Calculated properties

vdW-DF-cx predicts that Ga2GeSe in I-42d, No. 122 has a theoretical direct band gap of 0.28 eV and a theoretical band gap with SOC of 0.19 eV.

HSE predicts that moganite-type aluminium phosphate has a theoretical direct band gap of 7.76 eV.

HSE gives Ba4Ge2Te5Se3 in P1, No. 1 a theoretical direct band gap of 1.46 eV and a theoretical band gap with SOC of 1.31 eV.

When CdGa2O4 (Fd-3m) is measured, the band gap is 3.5 eV (powder, diffuse reflectance). HSE predicts that cadmium gallate spinel has a theoretical direct band gap of 3.55 eV.

When BAs (F-43m) is measured, the smallest direct gap is 4.12 eV (298 K, ellipsometry) and the density is 5.22 g/cm³ (zincblende, 300 K). HSE predicts that cubic BAs in F-43m has a theoretical direct band gap of 4.12 eV, a mass per unit volume of 5.24 g/cm^3 and a formation energy with respect to competing phases of 14 meV atom⁻¹.

HSE gives AlGa2InO6 in Pna2_1, No. 33 a theoretical direct band gap of 4.22 eV, a theoretical band gap with SOC of 4.22 eV, a mass per unit volume of 5.77 g/cm^3 and a formation energy with respect to competing phases of 34 meV atom⁻¹.

HSE gives BiSe2 in C2/m a theoretical direct band gap of 1.21 eV.

HSE predicts that luzonite-type Ga3InP4 has a theoretical direct band gap of 2.05 eV.

HSE predicts that HfGe2O6 in C2/c, No. 15 has a theoretical direct band gap of 5.93 eV.

In the lab, DyNbO4 (monoclinic fergusonite, C2/c) shows a band gap of 4.93 eV (powder, UV-vis diffuse reflectance) and a band gap of 4.9 eV (powder, 300 K, diffuse reflectance). HSE predicts that DyNbO4 in I41/a (remark: 4f levels left out) has a theoretical direct band gap of 5.62 eV and a theoretical band gap with SOC of 5.45 eV.

HSE gives InCd2AgS4 in Cm, No. 8 a theoretical direct band gap of 1.24 eV.

HSE predicts that Ge2N3H in Cmc2_1, No. 36 has a theoretical direct band gap of 4.72 eV, a theoretical band gap with SOC of 4.56 eV, a mass per unit volume of 4.47 g/cm^3 and a formation energy with respect to competing phases of -9 meV atom⁻¹.

HSE gives CuAgSe2 in P2_1/c, No. 14 a theoretical direct band gap of 1.21 eV and a theoretical band gap with SOC of 0.84 eV.

HSE06+D3 predicts that BeK4As2 in R-3m, No. 166 has a theoretical direct band gap of 1.81 eV, a theoretical band gap with SOC of 1.73 eV, a mass per unit volume of 2.34 g/cm^3 and a formation energy with respect to competing phases of -17 meV atom⁻¹.

HSE predicts that MgCu2O4 in I4_1/a, No. 88 has a theoretical direct band gap of 2.21 eV, a mass per unit volume of 5.33 g/cm^3 and a formation energy with respect to competing phases of 186 meV atom⁻¹.

HSE predicts that CoBi6O12 in P-1, No. 2 has a theoretical direct band gap of 1.08 eV.